First-principles data

With r²SCAN, we obtain for zinc oxide an elastic stiffness coefficient c33 of 220 GPa, an elastic stiffness coefficient c44 of 38.1 GPa and an elastic stiffness coefficient c66 of 40.8 GPa. In experiments on ZnO (P63mc), the C33 is 210.9 GPa (single crystal), the C44 is 42.47 GPa and the C66 is 44.3 GPa (hexagonal, class 6mm).

With LDA, we obtain for zircon gadolinium vanadate an elastic stiffness coefficient c33 of 332 GPa, an elastic stiffness coefficient c44 of 43.9 GPa and an elastic stiffness coefficient c66 of 13.8 GPa.

Calculations on Ce7Ni3 [P63mc] with vdW-DF-cx (remark: it relaxed far from the starting structure) yield an elastic stiffness coefficient c33 of 95.7 GPa, an elastic stiffness coefficient c44 of 17.0 GPa and an elastic stiffness coefficient c66 of 15.3 GPa.

Calculations on tetragonal germanium dioxide with r²SCANh yield an elastic stiffness coefficient c33 of 615 GPa, an elastic stiffness coefficient c44 of 165 GPa and an elastic stiffness coefficient c66 of 272 GPa. In the lab, it shows a C33 of 599.4 GPa (rutile structure, 298 K), a C44 of 161.5 GPa (single crystal, ultrasonics) and a C66 of 258.4 GPa (single crystal, ultrasonics).

Calculations on scheelite-type BaWO4 [I41/a] with RPBE yield an elastic stiffness coefficient c33 of 64.4 GPa, an elastic stiffness coefficient c44 of 20.4 GPa and an elastic stiffness coefficient c66 of 21.1 GPa.

Calculations on ZrW2O8 [P213] with optB88-vdW yield an elastic stiffness coefficient c33 of 145 GPa, an elastic stiffness coefficient c44 of 25.0 GPa and an elastic stiffness coefficient c66 of 25.0 GPa. When it is measured, the C44 is 26.2 GPa (alpha, cubic, single crystal, 300 K, pulse-echo ultrasound).

With HSE06+D3, we obtain for c-indium oxide an elastic stiffness coefficient c33 of 269 GPa, an elastic stiffness coefficient c44 of 69.2 GPa and an elastic stiffness coefficient c66 of 69.2 GPa.

Calculations on dolomite calcium magnesium carbonate [R-3] with HSE06 yield an elastic stiffness coefficient c33 of 114 GPa, an elastic stiffness coefficient c44 of 40.4 GPa and an elastic stiffness coefficient c66 of 68.1 GPa. Experimentally, it has a C33 of 115 GPa (Brillouin scattering) and a C44 of 39.1 GPa (Brillouin scattering).

Calculations on niobium tin carbide MAX phase [P63/mmc] with PBEsol yield an elastic stiffness coefficient c33 of 275 GPa, an elastic stiffness coefficient c44 of 108 GPa and an elastic stiffness coefficient c66 of 86.1 GPa.

Calculations on AlLiO6Si2 [C2/c] with B3LYP yield an elastic stiffness coefficient c33 of 270 GPa, an elastic stiffness coefficient c44 of 101 GPa and an elastic stiffness coefficient c66 of 63.5 GPa.

With RPBE, we obtain for AuGa2 [Fm-3m] an elastic stiffness coefficient c33 of 73.8 GPa, an elastic stiffness coefficient c44 of 22.2 GPa and an elastic stiffness coefficient c66 of 22.2 GPa.

With MS2, we obtain for rhodium an elastic stiffness coefficient c33 of 474 GPa, an elastic stiffness coefficient c44 of 210 GPa and an elastic stiffness coefficient c66 of 210 GPa. Measurements on it find a C44 of 184.1 GPa (single crystal, 300 K).

With rVV10, we obtain for zinc-blende CdSe [F-43m] an elastic stiffness coefficient c33 of 55.9 GPa, an elastic stiffness coefficient c44 of 19.5 GPa and an elastic stiffness coefficient c66 of 19.5 GPa.

Calculations on rutile SnO2 [P42/mnm] with r²SCAN yield an elastic stiffness coefficient c33 of 438 GPa, an elastic stiffness coefficient c44 of 99.6 GPa and an elastic stiffness coefficient c66 of 205 GPa. Experimentally, it has a C33 of 449.6 GPa (cassiterite (rutile structure), 298 K), a C44 of 103.1 GPa (single crystal, 300 K) and a C66 of 207 GPa (single crystal, ultrasonic pulse superposition).

With PBE, we obtain for YB6 [Pm-3m] an elastic stiffness coefficient c33 of 458 GPa, an elastic stiffness coefficient c44 of 33.3 GPa and an elastic stiffness coefficient c66 of 33.3 GPa.

With revPBE, we obtain for monoclinic Cu2GeS3 [Cc] an elastic stiffness coefficient c33 of 117 GPa, an elastic stiffness coefficient c44 of 26.7 GPa and an elastic stiffness coefficient c66 of 37.0 GPa.

Calculations on cubic boron arsenide with PBE0 yield an elastic stiffness coefficient c33 of 297 GPa, an elastic stiffness coefficient c44 of 162 GPa and an elastic stiffness coefficient c66 of 162 GPa. Experimentally, BAs (F-43m) has a C44 of 173 GPa (single crystal, 295 K, picosecond interferometry).

With vdW-DF2, we obtain for hcp zinc [P63/mmc] (remark: it relaxed far from the starting structure) an elastic stiffness coefficient c33 of 20.3 GPa, an elastic stiffness coefficient c44 of 4.7 GPa and an elastic stiffness coefficient c66 of 31.4 GPa. Measurements on Zn (P63/mmc) find a C33 of 61.8 GPa (hcp (Mg type), single crystal), a C44 of 38 GPa (hexagonal, single crystal, 298 K, adiabatic) and a C66 of 67 GPa (hcp, single crystal).

With rVV10, we obtain for chalcopyrite copper gallium diselenide an elastic stiffness coefficient c33 of 80.8 GPa, an elastic stiffness coefficient c44 of 36.7 GPa and an elastic stiffness coefficient c66 of 37.1 GPa.

Calculations on C15 Mo2Zr [Fd-3m] with r²SCAN0 yield an elastic stiffness coefficient c33 of 284 GPa, an elastic stiffness coefficient c44 of 80.6 GPa and an elastic stiffness coefficient c66 of 80.6 GPa.

Calculations on YCu2 [Imma] with vdW-DF2 yield an elastic stiffness coefficient c33 of 108 GPa, an elastic stiffness coefficient c44 of 19.8 GPa and an elastic stiffness coefficient c66 of 19.5 GPa.

With rev-vdW-DF2, we obtain for eitelite C2MgNa2O6 an elastic stiffness coefficient c33 of 101 GPa, an elastic stiffness coefficient c44 of 23.6 GPa and an elastic stiffness coefficient c66 of 64.5 GPa.

With HSE06+D3, we obtain for zirconium silicate [I41/amd] an elastic stiffness coefficient c33 of 503 GPa, an elastic stiffness coefficient c44 of 114 GPa and an elastic stiffness coefficient c66 of 49.1 GPa. When it is measured, the C33 is 490 GPa (zircon, single crystal, nonmetamict), the C44 is 113.6 GPa (zircon) and the C66 is 48.5 GPa (zircon).

Calculations on wurtzite beryllium oxide [P63mc] with LAK yield an elastic stiffness coefficient c33 of 496 GPa, an elastic stiffness coefficient c44 of 151 GPa and an elastic stiffness coefficient c66 of 175 GPa. Experimentally, it has a C33 of 491.6 GPa (single crystal, 300 K), a C44 of 153 GPa (bromellite) and a C66 of 167 GPa (hexagonal).